Compound; Space group; Case; Functional; Remark; Result; experiment
Ge6Rh7Zr4; Im-3m; -; r²SCAN; -; phonon energy below which half of the resistivity at 77 K lies 16 meV; -
dhcp Co; P6_3/mmc; -; GGA-PBEsol; -; "current weighted mean free path at 300 K 58 nm; currents spin polarisation towards the majority 89 %"; -
ordered Hf0.5Zr0.5O2; I4_1/a; negative charge carriers (e⁻); HSE06+SOC; -; "Seebeck coefficient at 300 K (doping 1e+18 per cm³) -491 μV/K; Seebeck coefficient at 300 K (doping 1e+19 per cm³) -296 μV/K; Seebeck coefficient at 300 K (doping 1e+20 per cm³) -124 μV/K; Seebeck coefficient at 300 K (doping 1e+21 per cm³) -82 μV/K"; -
In2PtSr; Cmcm; -; r²SCAN; -; "superconducting temperature at other mu star (0.10) 0.10 K; superconducting temperature at other mu star (0.16) 0.00 K"; -
Cu4InSc; F-43m; -; r²SCAN; -; "rms displacement along one axis at 0 K (Sc) 0.047 Å; rms displacement along one axis at 0 K (Cu) 0.043 Å; rms displacement along one axis at 0 K (In) 0.037 Å"; -
CrMoO6Ti; P4_2nm; -; r2SCAN+U; -; "vibrational free energy (50 K) 73 meV/atom; vibrational free energy (100 K) 73 meV/atom; vibrational free energy (200 K) 66 meV/atom; vibrational free energy (298 K) 53 meV/atom; vibrational free energy (600 K) -22 meV/atom; vibrational free energy (1000 K) -175 meV/atom"; -
CsClO3; R3m; -; HSE; -; "electronic permittivity 2.38; refractive index 1.54; birefringence 0.100; reflectance below the gap 0.046; electronic polarisability 7.39 Å³ per formula unit"; refractive index 1.508 (powder, at 589 nm, along c, grain immersion in white light)
AlBS4Zn; I-4; holes; r2SCAN+SOC; -; "Seebeck coefficient at 600 K (doping 1e+18 per cm³) 778 μV/K; Seebeck coefficient at 600 K (doping 1e+19 per cm³) 580 μV/K; Seebeck coefficient at 600 K (doping 1e+20 per cm³) 383 μV/K; Seebeck coefficient at 600 K (doping 1e+21 per cm³) 196 μV/K"; -
Cu2O; P2_1/m; negative charge carriers (e⁻); HSE06+SOC; -; "highest power factor over relaxation time (with a coefficient of at least 100 microvolt per K, 300 K) 2.0 ×10¹⁰ W/(m K² s); highest power factor over relaxation time (with a coefficient of at least 100 microvolt per K, 600 K) 8.0 ×10¹⁰ W/(m K² s)"; -
InN4TaZn2; Pmn2_1; holes; HSE06+SOC; -; "highest power factor over relaxation time (300 K) 7.8 ×10¹⁰ W/(m K² s); highest power factor over relaxation time (600 K) 16 ×10¹⁰ W/(m K² s); highest power factor over relaxation time (900 K) 23 ×10¹⁰ W/(m K² s)"; -
AgO2Sc; P6_3/mmc; -; r²SCAN; -; "highest mode slope 6.2 cm-1/GPa; highest mode Gruneisen parameter 1.22; least Gruneisen parameter of modes from 50 cm-1 -1.0; bulk modulus 133 GPa"; -
Ba4O26Ti11; P1; -; r²SCAN; signs depend on the cell's orientation; "second-harmonic coefficient (d22) -1.97 pm/V; second-harmonic coefficient (d33) 1.63 pm/V; second-harmonic coefficient (d32) 1.32 pm/V; second-harmonic coefficient (d31) 1.23 pm/V; second-harmonic coefficient (d11) -0.63 pm/V; second-harmonic coefficient (d16) 0.63 pm/V"; -
DyMgSn; I4/mmm; -; r²SCAN; -; "highest mode slope 6.3 cm-1/GPa; highest mode Gruneisen parameter 1.53; least Gruneisen parameter of modes from 50 cm-1 0.9; bulk modulus 62 GPa"; -
Hf2N; P-3m1; -; r²SCAN; -; nearest neighbours (Hf–N) 2.26 Å; -
Ba3O5SSc2; P4/mmm; -; r²SCAN; -; "highest phonon frequency 772 cm-1; highest longitudinal phonon frequency at gamma 772 cm-1; mean phonon frequency 258 cm-1; Debye temperature of the mean phonon frequency 496 K; widest phonon gap 46 cm-1; zero point energy 48.1 meV/atom"; -
B2BaO4; R3c; -; r²SCAN; -; "strongest Raman line 55 cm-1; strongest Raman line percent of area 26; strongest Raman line efficiency 46 ×10⁻⁹ per cm per sr; total Raman efficiency 180 ×10⁻⁹ per cm per sr; mean electronic permittivity 2.69"; -